Q: What does r2SCAN give for trigonal BaSm$_2$Se$_3$ (#164)?
A: The total magnetic moment per atom is 1.98 Bohr magnetons per atom.

Q: What does HSE06 give for Ba₂FePbS₆ (P4/mmm)?
A: The total magnetic moment per atom is 0.37 Bohr magnetons per atom.

Task: estimate the PBEsol result for hexagonal TaVSi (#189).
Answer: total magnetic moment per atom 0.12 Bohr magnetons per atom

Q: What does PBEsol give for rhombohedral PuAl$_3$ (#166) (+2.4% uniaxial strain along [11-20]) (remark: not the ground state)?
A: The total magnetic moment per atom is 1.35 Bohr magnetons per atom.

Task: estimate the rMS-RPBEl result for tetragonal FePdTi$_2$ (#123).
Answer: total magnetic moment per atom 0.06 Bohr magnetons per atom

Q: What does HSE06 give for cubic Er$_3$GaO (#221)?
A: The total magnetic moment per atom is 1.88 Bohr magnetons per atom.

Task: estimate the rMS-RPBEl result for trigonal VTi$_3$S$_4$Te$_4$ (#156) (on the lattice of VSn3S4Te4).
Answer: total magnetic moment per atom 0.10 Bohr magnetons per atom

Task: estimate the PBEsol result for monoclinic FeCoPdNi (#10) (+0.5% biaxial strain in the (001) plane).
Answer: total magnetic moment per atom 1.37 Bohr magnetons per atom
As measured, unstrained Fe0.25Co0.25Ni0.25Pd0.25 (alloy, Fm-3m) has a saturation moment per atom of 1.458 μB (50 K, isothermal magnetization curve).

Q: What does r2SCAN give for Mn2IrCo2PdGa2 (P-4m2) (at 4 GPa)?
A: The total magnetic moment per atom is 1.18 Bohr magnetons per atom.

Q: What does r2SCAN+D3(BJ) give for cubic C$_4$H$_{12}$Br$_4$FeN (#216)?
A: The total magnetic moment per atom is 0.23 Bohr magnetons per atom.

Task: estimate the rMGGAC result for trigonal Fe$_2$In (#164).
Answer: total magnetic moment per atom 1.75 Bohr magnetons per atom

Q: What does r2SCAN give for Co3AlS4 (I-42m)?
A: The total magnetic moment per atom is 1.00 Bohr magnetons per atom.

Task: estimate the r2SCAN result for SrRuNi3O8 (R-3m).
Answer: total magnetic moment per atom 0.45 Bohr magnetons per atom

Task: estimate the HSE06 result for Fe7Pd (I4/mmm) (remark: doubtful: it relaxed to a cell whose proportions differ from the given one's by over 8%).
Answer: total magnetic moment per atom 2.77 Bohr magnetons per atom

Q: What does optB88-vdW give for tetragonal Ti$_4$CoCu$_8$Al$_3$ (#123)?
A: The total magnetic moment per atom is 0.25 Bohr magnetons per atom.

Q: What does HSE06 give for cubic Rb$_2$MnFeC$_6$N$_6$ (#225) (-1% uniaxial strain along [111])?
A: The total magnetic moment per atom is 0.06 Bohr magnetons per atom.

Q: What does PBEsol+U+SOC give for Li₂Te₃U (C2/m)?
A: The total magnetic moment per atom is 0.27 Bohr magnetons per atom.

Task: estimate the TM result for cubic V$_6$PdGa (#200) (remark: doubtful: the cell isn't fully relaxed).
Answer: total magnetic moment per atom 0.11 Bohr magnetons per atom

Q: What does r2SCAN give for orthorhombic Rh$_2$Co$_3$PtAl$_2$ (#47)?
A: The total magnetic moment per atom is 0.83 Bohr magnetons per atom.

Task: estimate the HSE06 result for orthorhombic LiMnN (#31).
Answer: total magnetic moment per atom 0.33 Bohr magnetons per atom

Q: What does HSE06 give for cubic TlMnBr$_3$ (#221) (on the lattice of TlMnCl3)?
A: The total magnetic moment per atom is 0.00 Bohr magnetons per atom.

Task: estimate the PBEsol result for NiCu (Pm-3m).
Answer: total magnetic moment per atom 0.08 Bohr magnetons per atom

Q: What does HSE06 give for SrNi3O4 (Cmmm) (on the lattice of SrCu3O4)?
A: The total magnetic moment per atom is 0.25 Bohr magnetons per atom.

Task: estimate the optB88-vdW result for tetragonal CaCuFeGe$_2$ (#119) (remark: not the ground state).
Answer: total magnetic moment per atom 0.38 Bohr magnetons per atom